{"compound": "C7H8O2Te", "space_group": "No. 2", "system": "[010] axis strained by +1.5%, remaining dimensions unchanged", "method": "HSE06+D3", "remark": "doubtful: a control may not isolate what it is meant to, or may not be quite as described", "theoretical band gap [eV]": 3.0}
{"compound": "GaPt2Sc3", "space_group": "No. 71", "system": "+1% biaxial strain parallel to (010), zero out-of-plane strain", "method": "PBEsol", "theoretical band gap [eV]": 0.0}
{"compound": "Bi3La4Te", "space_group": "No. 13", "method": "HSE06", "theoretical band gap [eV]": 0.0}
{"compound": "Bi2GaIn", "space_group": "No. 115", "method": "HSE03", "theoretical band gap [eV]": 0.0}
{"compound": "Sn2Rh", "space_group": "No. 64", "system": "+2% uniaxial deformation along [100]", "method": "HSE12", "theoretical band gap [eV]": 0.0, "measured": "unstrained Sn2Rh (C16, I4/mcm): band gap 0 eV (a metal, no gap)"}
{"compound": "In2Sc2Y3N7", "space_group": "No. 139", "method": "HSE06", "theoretical band gap [eV]": 1.4}
{"compound": "Ag2MgSiTe4", "space_group": "No. 121", "system": "-1% uniaxial deformation along [110]", "method": "M08-SO", "theoretical band gap [eV]": 3.0}
{"compound": "TaRh3", "space_group": "P63/mmc", "system": "on the lattice of TaCo3", "method": "r2SCAN", "theoretical band gap [eV]": 0.0}
{"compound": "YZrSbO6", "space_group": "P312", "method": "HSE06", "theoretical band gap [eV]": 5.1}
{"compound": "alpha-Bi2SeO5", "space_group": "No. 39", "system": "+5.4% [001]/[100] shear strain", "method": "DD-RSH-CAM", "theoretical band gap [eV]": 5.0}
{"compound": "InScLa2O6", "space_group": "No. 14", "system": "P = 3 GPa", "method": "r2SCANh", "theoretical band gap [eV]": 5.3}
{"compound": "AlTlPAs", "space_group": "No. 8", "system": "keeping the InAlPAs lattice", "method": "r2SCAN", "theoretical band gap [eV]": 0.7}
{"compound": "NbW2Ge2Si4", "space_group": "Fmm2", "system": "-0.75% uniaxial strain along [010]", "method": "HSE12+SOC", "theoretical band gap [eV]": 0.0}
{"compound": "Y4HfZr3O14", "space_group": "R-3m", "system": "-3% biaxial strain in the (0001) plane", "method": "r2SCAN", "theoretical band gap [eV]": 3.2}
{"compound": "Cs2LiOsC6N6", "space_group": "Fm-3m", "method": "PBEsol+SOC", "theoretical band gap [eV]": 0.0}
{"compound": "Si2CN4", "space_group": "No. 41", "system": "-4.5% equibiaxial strain in (010)", "method": "HSE06", "theoretical band gap [eV]": 5.7}
{"compound": "AlZr2O", "space_group": "No. 194", "system": "keeping the Ti2AlO lattice", "method": "HSE06", "theoretical band gap [eV]": 0.0}
{"compound": "MoNbAs4", "space_group": "No. 10", "system": "+0.75% [010]/[001] shear strain", "method": "HSE06", "theoretical band gap [eV]": 0.0}
{"compound": "Pd2Nb", "space_group": "No. 71", "system": "+1% uniaxial deformation along [100]", "method": "r2SCAN+D3(BJ)-ATM+SOC", "theoretical band gap [eV]": 0.0}
{"compound": "NbLaO4", "space_group": "No. 141", "method": "WC", "theoretical band gap [eV]": 4.0, "measured": "NbLaO4 (monoclinic fergusonite, C2/c): band gap 4.35 eV (powder, UV-vis diffuse reflectance)"}
{"compound": "CdAgPS4", "space_group": "No. 82", "method": "TPSS", "theoretical band gap [eV]": 2.1}
{"compound": "Fe6TiGe4Si2", "space_group": "No. 191", "system": "+1.5% uniaxial deformation along [1-100]", "method": "HSEsol", "theoretical band gap [eV]": 0.0}
{"compound": "CdHgSe2", "space_group": "P4/mmm", "system": "at 1.5 GPa", "method": "LDA", "theoretical band gap [eV]": 0.0}
{"compound": "Fe8Pt6CoPd", "space_group": "P-1", "system": "at 20 GPa", "method": "r2SCAN", "theoretical band gap [eV]": 0.0}